DFT results

When Ta7Co (Pm-3) is calculated with PBEsol, the volume per atom is 17.0 Å^3/atom.

We ran PBEsol on Fe4Ti3Si (Im-3m) (at 15 GPa) and found that its volume per atom is 11.1 Å^3/atom.

We ran r²SCAN on CsUO3Br (P21/m) (+1% uniaxial strain along [010]) and found that its volume per atom is 24.5 Å^3/atom.

We ran HSE06 on Hg2STe (Pmc21) and found that its volume per atom is 30.5 Å^3/atom.

We ran PBEsol on WFe2Zn (P4/mmm) and found that its volume per atom is 12.4 Å^3/atom.

When PbSn4Te5 (R-3m) is calculated with TM, the volume per atom is 31.6 Å^3/atom.

When YInCO (P63mc) is calculated with revTPSS, the volume per atom is 15.7 Å^3/atom.

When Rb4BeAsP (R3m) is calculated with rSCAN, the volume per atom is 37.5 Å^3/atom.

We ran SCAN+rVV10 on Mg2HfGa (P4/mmm) and found that its volume per atom is 18.6 Å^3/atom.

We ran LDA on C15 NbCo2 (Fd-3m) and found that its volume per atom is 12.0 Å^3/atom. Measurements on it find a volume of 12.95 Å³/atom (diffraction).

When RbK2Ag3C6 (C2/m) is calculated with MACE-MPA-0 (machine-learned potential), the volume per atom is 25.7 Å^3/atom.

We ran r²SCAN on Ti2Au2Al3Ga (Fmmm) and found that its volume per atom is 15.7 Å^3/atom.

When NaYbSe2 (P63/mmc) is calculated with r²SCAN, the volume per atom is 25.0 Å^3/atom. In experiments on NaYbSe2 (R-3m), the volume is 24.67 Å³/atom (298 K, diffraction).

When PdCo3GeSi3 (R3) is calculated with PBEsol, the volume per atom is 11.7 Å^3/atom.

When Pd2AsTe (P-6m2) is calculated with r²SCAN+D3(BJ)-ATM+SOC, the volume per atom is 19.4 Å^3/atom.

When NaLiZnS2 (P3m1) is calculated with PET-OMat-S (machine-learned potential), the volume per atom is 18.7 Å^3/atom.